Simulation summary

[PET-OMat-S (machine-learned potential)] tetragonal ordered CdS0.375Se0.5Te0.125 in P4/mmm, No. 123: atomic volume = 23.4 A^3/atom
[rVV10] Zr2HfS2Se4 in P3m1, -1.5% biaxial strain in the (0001) plane: atomic volume = 24.4 A^3/atom
[r²SCAN] Y2Pt3PdSn2 in P3m1: atomic volume = 20.2 A^3/atom
[rev-vdW-DF2] hexagonal titanium(IV) selenide in P6_3mc, No. 186: atomic volume = 21.9 A^3/atom; vs experimental value: TiSe2 (P-3m1): volume 21.80 Å³/atom (diffraction)
[GGA-PBEsol] tetragonal BiCuOTe in P4/nmm, No. 129: atomic volume = 19.0 A^3/atom
[PET-OMat-S (machine-learned potential)] orthorhombic SnCoCuAg in Pmmm, No. 47: atomic volume = 15.3 A^3/atom
[HSE] cubic neptunia in Fm-3m, No. 225: atomic volume = 13.2 A^3/atom; vs experimental value: volume 13.37 Å³/atom (diffraction)
[PET-OMAD-S (machine-learned potential)] ScAl2N3 in Amm2: atomic volume = 11.0 A^3/atom